Simulation summary

formula; space group; case; method; remark; electron work function [eV]; experiment
WSe2; -; Nb_{W} center in a sheet, 25% Nb; PBEsol; -; 5.4; -
MoS2; -; P_{S} center in a sheet, 1 in 24; r2SCAN; -; 6.0; -
ordered Ta0.5Nb0.5P; Pc, monoclinic; (010)-oriented surface, 4.7 Å film; WC; -; 4.6; -
CoNiIn2; P4/mmm, tetragonal; (110)-oriented surface, 4.3 Å film; LDA; -; 4.6; -
MgHgS2; P4/mmm; (110) surface, 10.9 Å film; LDA; -; 5.3; -
TaReS2Te2; Imm2, orthorhombic; (110)-oriented surface, 10.2 Å film; r2SCAN; -; 4.7; -
PtNiGeSi; P2_1, monoclinic; (100)-oriented surface, 9.7 Å film; PBE; -; 4.7; -
η-Hf3N2; R-3m, rhombohedral; (11-20)-oriented surface, 11.2 Å film; rev-vdW-DF2; -; 3.4; -
PtAu; P-6m2, hexagonal; (11-20)-oriented surface, 12.5 Å film; PBEsol; -; 5.3; -
MoP2; Cmc21; (010) surface, 5.6 Å film; revPBE; -; 4.8; -
pyrite PdSe2; -; (001)-oriented surface, 9.2 Å film; RPBE; -; 4.6; PdSe2 (puckered pentagonal layered, Pbca): work function = 4.88 eV (film, 20 layers, Kelvin probe force microscopy)
CeSn3; Pm-3m; (111) surface, 8.2 Å film; PBE; -; 3.9; -
Ca2As; I4/mmm, tetragonal; (100)-oriented surface, 6.9 Å film; PBE; -; 2.9; -
B2 YCu; -; (110)-oriented surface, 12.1 Å film; r2SCAN; -; 3.3; -
PtNiSi2; Pmn2_1, orthorhombic; (100)-oriented surface, 5.3 Å film; PBEsol; -; 4.6; -
Ru2Ir; P-3m1, trigonal; (0001)-oriented surface, 19.7 Å film; PBEsol; -; 5.3; -
pseudobrookite-type Ti3O5; -; (001)-oriented surface, 9.9 Å film; PBEsol; -; 3.2; -
NbSSe; P6_3mc, hexagonal; two-dimensional (2D) nanosheet, 2 layers; r2SCAN; doubtful; 5.8; -
rock-salt InP; Fm-3m; (001) surface, 13.6 Å film; PBEsol; -; 4.6; InP (zincblende, F-43m): work function = 4.65 eV
MgNi4S6; R-3; (0001) surface, 16.0 Å film; LDA; -; 5.2; -
In2SbBi; P2_1/m, monoclinic; (010)-oriented surface, 9.7 Å film; LDA; -; 4.3; -
WC-type MoN; P-6m2; (11-20) surface, 7.2 Å film; PBE; -; 4.3; MoN (phase not stated): work function = 5.33 eV (capacitor top electrode material)
Sc2CO; R-3m; (10-10) surface, 5.6 Å film; LDA; -; 3.9; -
HfTaO4; P4/mmm, tetragonal; (101)-oriented surface, 11.5 Å film; PBEsol; -; 3.3; -
ThBi2; P4/nmm, tetragonal; (100)-oriented surface, 6.8 Å film; r2SCAN; -; 4.0; -
NiPt; -; slab model of the (110) surface, about 12 Å thick ({100} on the underlying cubic axes); PBEsol; -; 5.4; -
1T-PtSe2; -; two-dimensional (2D) nanosheet, 5 layers; LDA; -; 5.0; -
hcp Ru; P63/mmc; (10-10) surface, 4.7 Å film; PBE; -; 4.9; work function = 4.6 eV (single crystal, (10-10) face, recommended from several methods)
PtIn2; Fm-3m; (111) surface, 14.9 Å film; WC; -; 4.2; -
ordered AlAs0.25Sb0.75; Cm, monoclinic; (010)-oriented surface, 6.4 Å film; LDA; doubtful; 5.1; -
Rh3Te4; C2/m, monoclinic; (001)-oriented surface, 11.8 Å film; AM05; -; 4.6; -
Ti2CrN3; Immm, orthorhombic; (001)-oriented surface, 13.2 Å film; PBEsol; -; 3.4; -